First-principles data

- scandium aluminum gallium nitride (Sc4AlGaN6) (space group C2/m), biaxially strained by +1.6% in the (001) plane: PET-OMat-S (machine-learned potential) volume 11.1 Å^3/atom
- 4H-silicon carbide, biaxially strained by +4.5% in the (0001) plane: HSE06@PBE calculated band-gap energy 2.75 eV; vs experimental value: unstrained SiC (4H polytype, P63mc): band gap = 3.26 eV
- Mg2Zn2SSe3 (space group Pm), on the lattice of Cd2Zn2SSe3: HSE06@PBE calculated E_g (direct) 2.566 eV
- wurtzite aluminum antimonide: HSE06@PBE calculated E_g (direct) 1.638 eV; vs experimental value: AlSb (F-43m): smallest direct gap = 2.22 eV
- GeSb2Se4, sheet, uniaxial ΔL/L_0 = -2% along the in-plane direction orthogonal to a shortest lattice vector: HSEsol (remark: doubtful: the step to a band edge, which was taken from another method's bands, may not hold here) ionization potential (IP) 5.01 eV
- silver thorium copper sulfide (AgThCuS3) (space group Cmcm): DFT (PBEsol) volume 20.2 Å^3/atom
- tantalum niobium nitride (Ta2Nb3N5) (space group R-3m): optB88-vdW (remark: doubtful: it includes the strain energy of another functional's geometry) E_f -1.22 eV atom⁻¹
- PbSiP2 (space group P3m1): DFT (r2SCAN) (remark: doubtful: it includes the strain energy of another functional's geometry) E_f -0.01 eV atom⁻¹
- calcium titanium sulfide (CaTi4S8) (space group R-3m), uniaxially strained by -1% along [11-20]: DFT (PBE) length of lattice vector a 6.851 Å, lattice parameter c 20.46 Å, calculated density 2.941 g/cm3, mean distance to the closest neighbouring atom 2.458 Å, minimum first-shell distance around Ca 2.793 Å, maximum distance from Ca to its first-shell neighbors 2.795 Å
- iron nickel boride (Fe3NiB4) (space group Pmn2_1): DFT (PBE) density of states within about 0.4 eV of the Fermi energy 0.641 states/eV per atom, spin polarisation near the Fermi level -51.67 %, largest local spin magnetic moment μ_spin 1.162 μ_B
- strontium zinc sulfide (Sr2ZnS3) (space group Pnma), biaxially strained by +1.2% in the (001) plane: DFT (PBE) calculated band-gap energy 2.37 eV
- Fe-Co-Ni compound Fe5Co4Ni (space group P4/mmm): MACE-MPA-0 (machine-learned potential) bulk elastic modulus 198 GPa
- gallium aluminum antimonide (GaAlSb2) (space group R3m), biaxially strained by -1.2% in the (0001) plane: DFT (PBEsol) (remark: without LO-TO splitting) highest phonon wavenumber at q = 0 (without LO–TO splitting) 321 cm-1
- palladium platinum selenide (PdPtSe2) (space group P-3m1): DFT (PBEsol) density of states within about 0.2 eV of the Fermi energy 0.509 states/eV per atom, average electron speed at the Fermi level 4.753 10⁵ m/s, G_VRH 9.79 GPa, E_Hill 28.69 GPa, single-crystal elastic constant C11 152.5 GPa, single-crystal elastic constant C12 140.1 GPa
- In4NPAs2 (space group Cm): PET-OMAD-S (machine-learned potential) Θ_D (elastic) 256.5 K
- MoSeTe (space group R3m), sheared by +3% between the [1-100] and [0001] axes: DFT-LDA calculated E_g (direct) 1.363 eV